[DFT (PBEsol)] 3R-copper indium oxide, under an applied pressure of 6 GPa: a-axis lattice constant = 3.244 angstrom, length of lattice vector c = 17.26 angstrom, volumetric mass density = 6.664 g/cc, average nearest-neighbour interatomic distance = 1.895 angstrom, distance from copper to the closest atom in its first coordination shell = 1.808 angstrom, first-shell Cu bond distance (max.) = 1.808 angstrom; vs experimental value: CuInO2 (delafossite, R-3m) at ambient pressure: a = 3.292, c = 17.388 Å
[r2SCAN meta-GGA] IrAl3 [P63/mmc]: a-axis lattice constant = 4.270 angstrom, length of lattice vector c = 7.745 angstrom, volumetric mass density = 7.417 g/cc, average nearest-neighbour interatomic distance = 2.510 angstrom; vs experimental value: c = 7.756 Å (Na3As type)
[DFT (PBEsol)] ZrHf2CN2 [P3m1]: a-axis lattice constant = 3.228 angstrom, length of lattice vector c = 7.885 angstrom, volumetric mass density = 11.39 g/cc, average nearest-neighbour interatomic distance = 2.252 angstrom
[DFT (PBEsol)] perovskite KZnF3 [Pm-3m]: a-axis lattice constant = 4.047 angstrom, volumetric mass density = 4.044 g/cc, average nearest-neighbour interatomic distance = 2.191 angstrom; vs experimental value: a = 4.055 Å (cubic perovskite, X-ray diffraction), density = 4.02 g/cm³ (perovskite)
[DFT (PBEsol)] CrB-type nickel monoboride: a-axis lattice constant = 2.894 angstrom, b lattice parameter = 7.302 angstrom, length of lattice vector c = 2.968 angstrom, volumetric mass density = 7.360 g/cc, average nearest-neighbour interatomic distance = 1.934 angstrom, distance from nickel to the closest atom in its first coordination shell = 2.081 angstrom; vs experimental value: a = 2.925, b = 7.396, c = 2.966 Å (diffraction, on the paper's own axes), density = 7.13 g/cm³ (CrB type)
[DFT (PBEsol)] ZnCdSe2 [P3m1]: a-axis lattice constant = 4.128 angstrom, length of lattice vector c = 6.838 angstrom, volumetric mass density = 5.523 g/cc, average nearest-neighbour interatomic distance = 2.493 angstrom
[DFT (PBEsol)] SnSiO4 [Cmmm]: a-axis lattice constant = 6.271 angstrom, b lattice parameter = 6.433 angstrom, length of lattice vector c = 2.955 angstrom, volumetric mass density = 5.873 g/cc, average nearest-neighbour interatomic distance = 1.836 angstrom
[DFT (PBEsol)] wurtzite cadmium(II) sulfide [P63mc], under an applied pressure of 2 GPa: a-axis lattice constant = 4.088 angstrom, length of lattice vector c = 6.656 angstrom, volumetric mass density = 4.981 g/cc, average nearest-neighbour interatomic distance = 2.500 angstrom, distance from cadmium to the closest atom in its first coordination shell = 2.500 angstrom, first-shell Cd bond distance (max.) = 2.504 angstrom; vs experimental value: CdS (greenockite (wurtzite), P63mc) at ambient pressure: a = 4.15, c = 6.73 Å; CdS (hexagonal, P63mc) at ambient pressure: density = 4.82 g/cm³ (298 K)
[DFT (PBEsol)] ZnBeS2 [P3m1]: a-axis lattice constant = 3.594 angstrom, length of lattice vector c = 5.955 angstrom, volumetric mass density = 3.453 g/cc, average nearest-neighbour interatomic distance = 2.155 angstrom, distance from zinc to the closest atom in its first coordination shell = 2.270 angstrom, first-shell Zn bond distance (max.) = 2.301 angstrom
[DFT (PBEsol)] PtCu3 [Pm-3m], at 12 GPa: a-axis lattice constant = 3.603 angstrom, volumetric mass density = 13.69 g/cc, average nearest-neighbour interatomic distance = 2.548 angstrom, distance from platinum to the closest atom in its first coordination shell = 2.548 angstrom, first-shell Pt bond distance (max.) = 2.548 angstrom, volume strain εV = -5.152 %; vs experimental value: PtCu3 (ordered Cu3Au type, Pm-3m) at ambient pressure: a = 3.682 Å
[DFT (PBEsol)] AlB2-type NbB2 [P6/mmm]: a-axis lattice constant = 3.094 angstrom, length of lattice vector c = 3.291 angstrom, volumetric mass density = 6.970 g/cc, average nearest-neighbour interatomic distance = 2.001 angstrom, average distance from Nb to its 12 nearest neighbors = 2.429 angstrom; vs experimental value: a = 3.089, c = 3.303 Å (AlB2 type (C32), ideal composition, X-ray diffraction), density = 6.98 g/cm³ (hexagonal)
[DFT (PBEsol)] AlGaBAs3 [P3m1], (11-20) biaxial strain, ε = +3%: a-axis lattice constant = 3.867 angstrom, length of lattice vector c = 9.761 angstrom, volumetric mass density = 4.468 g/cc, average nearest-neighbour interatomic distance = 2.287 angstrom, distance from aluminum to the closest atom in its first coordination shell = 2.413 angstrom, first-shell Al bond distance (max.) = 2.506 angstrom
[r2SCAN meta-GGA] Pb2MgS2Se [I4/mmm]: a-axis lattice constant = 4.136 angstrom, length of lattice vector c = 17.47 angstrom, volumetric mass density = 6.467 g/cc, average nearest-neighbour interatomic distance = 2.711 angstrom
[DFT (PBEsol)] HgZnS2 [P3m1]: a-axis lattice constant = 3.948 angstrom, length of lattice vector c = 6.579 angstrom, volumetric mass density = 6.172 g/cc, average nearest-neighbour interatomic distance = 2.378 angstrom
[DFT (PBEsol)] B1 calcium monotelluride, (111) biaxial strain, ε = -2%: a-axis lattice constant = 6.245 angstrom, volumetric mass density = 4.577 g/cc, average nearest-neighbour interatomic distance = 3.122 angstrom, distance from tellurium to the closest atom in its first coordination shell = 3.122 angstrom, first-shell Te bond distance (max.) = 3.122 angstrom, strain along the (111) plane normal = 1.716 %; vs experimental value: unstrained CaTe (B1, Fm-3m): density = 4.33 g/cm³; unstrained CaTe (rock-salt, Fm-3m): a = 6.34 Å (298 K)
[DFT (PBEsol)] niobium monophosphide [I41md]: a-axis lattice constant = 3.316 angstrom, length of lattice vector c = 11.30 angstrom, volumetric mass density = 6.619 g/cc, average nearest-neighbour interatomic distance = 2.517 angstrom, average distance from Nb to its 6 nearest neighbors = 2.521 angstrom; vs experimental value: a = 3.334, c = 11.373 Å (single crystal, single-crystal X-ray diffraction), density = 6.48 g/cm³ (β)
[DFT (PBEsol)] TiSiC2 [P-4m2], (110) biaxial strain, ε = +2%: a-axis lattice constant = 3.161 angstrom, length of lattice vector c = 4.698 angstrom, volumetric mass density = 3.540 g/cc, average nearest-neighbour interatomic distance = 1.942 angstrom, distance from silicon to the closest atom in its first coordination shell = 1.914 angstrom, first-shell Si bond distance (max.) = 1.914 angstrom
[r2SCAN meta-GGA] elemental barium [Fm-3m]: a-axis lattice constant = 6.434 angstrom, volumetric mass density = 3.425 g/cc, average nearest-neighbour interatomic distance = 4.549 angstrom, average distance from Ba to its 12 nearest neighbors = 4.549 angstrom; vs experimental value: Ba (bcc, Im-3m): density = 3.59 g/cm³ (293 K, X-ray diffraction)
[DFT (PBEsol)] B2 cobalt monoaluminide: a-axis lattice constant = 2.823 angstrom, volumetric mass density = 6.343 g/cc, average nearest-neighbour interatomic distance = 2.445 angstrom, distance from cobalt to the closest atom in its first coordination shell = 2.445 angstrom, first-shell Co bond distance (max.) = 2.445 angstrom; vs experimental value: a = 2.86 Å (CsCl type), density = 6.04 g/cm³
[DFT (PBEsol)] Zn2MgO3 [P3m1], uniaxial strain ε = +1.5% along [0001]: a-axis lattice constant = 3.213 angstrom, length of lattice vector c = 7.975 angstrom, volumetric mass density = 4.729 g/cc, average nearest-neighbour interatomic distance = 1.973 angstrom, distance from magnesium to the closest atom in its first coordination shell = 1.964 angstrom, first-shell Mg bond distance (max.) = 1.986 angstrom
[DFT (PBEsol)] NiAs-type scandium monotelluride, uniaxial strain ε = +1.2% along [0001]: a-axis lattice constant = 4.021 angstrom, length of lattice vector c = 7.023 angstrom, volumetric mass density = 5.829 g/cc, average nearest-neighbour interatomic distance = 2.910 angstrom, distance from tellurium to the closest atom in its first coordination shell = 2.910 angstrom, first-shell Te bond distance (max.) = 2.910 angstrom; vs experimental value: unstrained ScTe (NiAs type, P63/mmc): a = 4.12, c = 6.748 Å; unstrained ScTe (hexagonal, P63/mmc): density = 5.65 g/cm³ (298 K)
[r2SCAN meta-GGA] barium carbonate [R3m], uniaxial strain ε = +1.5% along [0001]: a-axis lattice constant = 5.350 angstrom, volumetric mass density = 4.357 g/cc, average nearest-neighbour interatomic distance = 1.583 angstrom, distance from oxygen to the closest atom in its first coordination shell = 1.294 angstrom, first-shell O bond distance (max.) = 1.294 angstrom; vs experimental value: unstrained BaCO3 (Pnma): density = 4.3 g/cm³ (synthetic)
[DFT (PBEsol)] cubic SrF2 [Fm-3m]: a-axis lattice constant = 5.768 angstrom, volumetric mass density = 4.349 g/cc, average nearest-neighbour interatomic distance = 2.497 angstrom, distance from strontium to the closest atom in its first coordination shell = 2.497 angstrom, first-shell Sr bond distance (max.) = 2.497 angstrom; vs experimental value: a = 5.78 Å, density = 4.24 g/cm³ (theoretical full density)
[DFT (PBEsol)] wurtzite zinc telluride, (0001) biaxial strain, ε = -1.2%: a-axis lattice constant = 4.229 angstrom, length of lattice vector c = 7.094 angstrom, volumetric mass density = 5.833 g/cc, average nearest-neighbour interatomic distance = 2.609 angstrom, distance from tellurium to the closest atom in its first coordination shell = 2.609 angstrom, first-shell Te bond distance (max.) = 2.626 angstrom; vs experimental value: unstrained ZnTe (cubic, F-43m): density = 5.636 g/cm³ (single crystal, 298 K); unstrained ZnTe (hexagonal high-temperature form, P63mc): a = 4.31, c = 7.09 Å (high-temperature form, above 430 C)